* CuInSe₂ (P3m1), (112̄0) face, 4.1 Å film: DFT (PBE) (remark: doubtful: it includes the strain energy of another functional's geometry) surface energy 0.20 J/m2
* Cd2Mg5Hg3S8TeSe (Pm): PBE+D3(BJ) (remark: doubtful: it includes the strain energy of another functional's geometry) energy of mixing from Cd2Hg8S8TeSe and Cd2Mg8S8TeSe in the Pm structure 10.49 meV/atom
* Sc₃InAlN₅ (R3m), neutral Al-on-Sc antisite (site 3 of 3), 30-atom cell, from the pure elements: DFT (PBE) formation energy 2.07 eV
* PtPd3Ni2Si3 (Amm2), neutral Pd vacancy (site 2 of 2), 36-atom cell: DFT (PBE) density of states within about 0.4 eV of the Fermi level 0.254 states/eV per atom
* Ag3Pb (Fm-3m): DFT-LDA density of states within about 0.4 eV of the Fermi level 0.222 states/eV per atom, highest zone-centre vibration of the computed cell 130.7 cm⁻¹
* WMo₃Se₄Te₄ (Pm): r2SCAN+rVV10 calculated widest gap near the Fermi level 0.749 eV, calculated gap between filled and empty levels 0.749 eV
* Ba₂ZrSnO₆ (P4/mmm): r2SCANh calculated band gap 3.95 eV; vs experimental value: BaZr0.5Sn0.5O3 (alloy, Pm-3m): band gap 4.2 eV (UV-vis diffuse reflectance at room temperature)
* BP (P63/mmc), sheet, 1 layer: HSE06 hybrid DFT electron affinity 4.04 eV
* CuTlSe2 (I-42d), (110) surface, 6.2 Å film: DFT (PBEsol) mean distance to the nearest neighbour 2.403 Å, distance between the film's outermost nuclei 4.482 Å, shortest distance between two atoms 2.306 Å
* zinc-blende SnC, (110) face, 3.6 Å film, hydrogen-capped: SevenNet-l3i5+D3(BJ) (machine-learned potential) surface energy relative to the bulk and H2 molecules 0.061 J/m²
* L12 Fe3Pt (Pm-3m), (111) surface, 8.6 Å film: DFT (PBE) work function 4.82 eV
* CoSnO₃ (R3̄): PBE+rVV10L largest spin moment on one atom 2.588 μB
* NiPd, (110) film, about 8 Å thick ({100} on the underlying cubic axes), with Au for the outermost Ni: DFT (PBEsol) net magnetic moment 0.30 μB/atom
* KInTe₂ (I4/mcm): MACE-MPA-0 (machine-learned potential) formation energy -0.74 eV/atom
* TiMo3S4Se4 (Pmm2), neutral Mo-on-Se antisite (next to 2 Mo and 1 Ti), 24-atom cell, from the pure elements: rev-vdW-DF2 formation energy 3.11 eV
* PtNiSi2 (Pmc21), (010) surface, 17.2 Å film: SevenNet-0 (machine-learned potential) surface energy 1.62 J/m2
* HfSnMoS₆, Sb-on-Sn substitution in a sheet, 1 in 4: DFT (PBEsol) (remark: doubtful) largest spin moment on one atom 0.400 μB
* SnGeN₂ (Ima2), (010) face, 11.5 Å film: PET-OMat-S (machine-learned potential) surface energy 0.97 J/m2
* Ge3Si3C2 (P3m1), (11-20) surface, 5.0 Å film: DFT (PBEsol) work function 4.83 eV
* Mn₂NH (R3̄m), neutral N vacancy, 28-atom cell: r2SCAN meta-GGA density of states within about 0.4 eV of the Fermi level 0.499 states/eV per atom, spin polarisation near the Fermi level -0.24 %, net spin moment of the cell 40.85 μB, largest spin moment on one atom 2.831 μB
* Ge₃Si₃N₈ (Pm), neutral Ge vacancy (site 1 of 3), 28-atom cell, from the pure elements: DFT (PBE) (remark: doubtful: it includes the strain energy of another functional's geometry) formation energy 8.29 eV
* Mo2SeTe3 (Pm), sheet, 2 layers: PBE+D3(BJ) (remark: doubtful) work function 4.40 eV
* Fe2TeSO8F2 (C2): DFT (PBEsol) largest spin moment on one atom 3.704 μB
* In3GaPAs3 (Pm), neutral Ga-on-As antisite (site 3 of 3), 32-atom cell: DFT-LDA calculated gap between filled and empty levels 0.000 eV